At the DFT-LDA level, tetragonal Al₃B₂Sb₅ (space group I-4m2) shows a calculated smallest direct gap of 0.278 eV.
According to DFT (PBEsol), YAu4Hg2 (space group I4/mmm) (remark: doubtful: two programs disagree under PBEsol) has a refractive index at 193 nm of 1.000.
According to DFT (r2SCAN), LaTaO4 (space group Cmc21) (remark: doubtful) has a hole mass (harmonic mean over directions) of 2.546 m_e.
At the rVV10 level, orthorhombic ZnMnO₂F₂ (space group Cmmm) shows a volume of 11.4 Å³/atom.
According to DFT-LDA, monoclinic VOCl₂ (space group C2/m) has a density of states within about 0.4 eV of the Fermi level of 0.422 states/eV per atom, a spin polarisation near the Fermi level of 90.90 % and a largest spin moment on one atom of 1.019 μB.
According to HSE06+D3(BJ), triclinic C₄H₁₀S (space group P1) (remark: doubtful: it includes the strain energy of another functional's geometry) has a formation energy of -0.20 eV/atom.
At the hybrid DFT (HSE06) level, tetragonal potassium tin bromide K₂SnBr₆ (space group I4/m) shows a calculated smallest direct gap of 2.889 eV and a median energy of the optical transitions of 9.023 eV.
At the hybrid DFT (HSE06) level, orthorhombic terbium nickel carbide TbNiC₂ (space group Amm2) shows a calculated band gap of 0.00 eV.
At the DFT-LDA level, fct FePt (+1.5% shear, axes [110] and [001]) shows a calculated band gap of 0.00 eV.
At the rMGGAC level, trigonal B₄P₃As (space group P3m1) (+3.6% shear, axes [11-20] and [1-100]) shows a calculated band gap of 0.81 eV.
At the hybrid DFT (HSE06) level, monoclinic barium titanium sulfide BaTiS₄ (space group C2/c) shows a volume of 27.8 Å³/atom.
At the DFT (PBEsol) level, orthorhombic manganese boride MnB₄ (space group Pnnm) (+1.5% uniaxial deformation along [001], cell otherwise fixed) shows a mean distance to the nearest neighbour of 1.771 Å, a shortest distance from Mn to its first shell of neighbours of 2.005 Å and a longest distance from Mn to its first shell of neighbours of 2.237 Å.
At the PET-OMat-S (machine-learned potential) level, orthorhombic iron cobalt boride FeCo₂B (space group Pnma) (biaxially strained by -1.2% in the (010) plane) shows an energy relative to the unstrained cell of 2.556 meV/atom and a mean in-plane stress, positive in tension of -3.606 GPa.
At the hybrid DFT (HSE06) level, rhombohedral lead cadmium sulfide PbCd₆S₇ (space group R3m) shows a density of 4.902 g/cm³, a mean distance to the nearest neighbour of 2.567 Å, a lattice constant a of 4.189 Å, a lattice constant c of 73.97 Å and a mean distance from the Pb site to its 4 nearest neighbours of 2.832 Å.
At the SOGGA level, orthorhombic IrNi₅CuAu intermetallic (space group Immm) (remark: doubtful) shows a net magnetic moment of 0.18 μB/atom.
According to DFT-LDA, CoPd3 (space group R-3m) (at 15 GPa) has a density of states within about 0.2 eV of the Fermi level of 1.069 states/eV per atom, a mean Fermi velocity of 3.657 10⁵ m/s, a spin polarisation near the Fermi level of -36.00 %, a largest spin moment on one atom of 1.928 μB and an orbital moment of the most magnetic element of 0.106 μB. When CoPd3 (phase not stated) at ambient pressure is measured, the ordered moment is 2 μB (for Co, neutron diffraction).
At the hybrid DFT (HSE06) level, rhombohedral magnesium yttrium oxide Mg₃Y₂O₆ (space group R3m) shows a calculated band gap of 3.69 eV.
At the hybrid DFT (HSE06) level, tetragonal ordered MgTiIrIn₀.₅Al₀.₅ (space group P-4m2) (biaxially strained by -0.5% in the (001) plane) shows a calculated band gap of 1.21 eV.
According to hybrid DFT (HSE06), Fe7Co (space group I4/mmm) (remark: doubtful: it includes the strain energy of another functional's geometry) has a formation energy of -0.02 eV/atom.
At the PET-OMat-S (machine-learned potential) level, CsZn4N2As (space group P4/mmm) shows a volume of 18.0 Å³/atom.
At the hybrid DFT (HSE06) level, ilmenite CdSnO₃ (space group R-3) ([11-20] axis strained uniaxially by +1%) shows a mean transverse strain of -0.351 %.
According to r2SCAN+D3(BJ), C14H18Ag2Cl4As2 (space group C2/m) has a formation energy of -0.10 eV/atom.
At the DFT (r2SCAN) level, cubic Mn₃Pt intermetallic (space group Pm-3n) shows a volume of 15.2 Å³/atom. In the lab, Mn3Pt (Pm-3m) shows a volume of 14.08 Å³/atom (diffraction).
According to DFT (PBEsol), hexagonal barium zirconium arsenide BaZrAs₂ (space group P6₃/mmc) (biaxially strained by +1% in the (10-10) plane) has a calculated band gap of 0.00 eV.
At the PET-OMat-S (machine-learned potential) level, ε-Ag3Sn (space group Pmmn) (+2% biaxial strain in the (100) plane) shows an energy relative to the unstrained cell of 3.722 meV/atom and a mean in-plane stress, positive in tension of 1.396 GPa.
At the hybrid DFT (HSE06) level, orthorhombic MnNiSn intermetallic (space group Cmcm) shows a formation energy of -0.25 eV/atom.
According to DFT (r2SCAN), orthorhombic aluminum selenide Al₂Se₃ (space group Pna2₁) ([100] axis strained uniaxially by -0.8%) has a volume of 21.9 Å³/atom. As measured, unstrained Al2Se3 (Cc) has a volume of 24.63 Å³/atom (diffraction).
At the DFT-LDA level, trigonal strontium copper lead antimonide SrCu₂PbSb₂ (space group P-3m1) shows a density of states within about 0.2 eV of the Fermi level of 0.186 states/eV per atom, a shear modulus (Hill average) of 33.15 GPa, a Young's modulus (Hill average) of 84.82 GPa, an elastic constant C11 of 127.3 GPa, an elastic constant C12 of 58.40 GPa and an elastic constant C13 of 42.28 GPa.
At the MACE-MPA-0 (machine-learned potential) level, tetragonal iron nickel palladium antimonide FeNi₄PdSb (space group P4/mmm) shows a formation energy of -0.04 eV/atom.
According to DFT (PBEsol), monoclinic Ag₂SnSbSe₄ (space group P2/m) has a calculated band gap of 0.00 eV.
At the SG4 level, hexagonal scandium indium telluride Sc₂InTe (space group P6₃/mmc) shows a density of states within about 0.2 eV of the Fermi level of 0.662 states/eV per atom.
At the DFT (r2SCAN) level, rhombohedral TiSn₃S₆Se₂ (space group R-3m) shows a hole mass (harmonic mean over directions) of 0.809 m_e and a median energy of the optical transitions of 4.281 eV.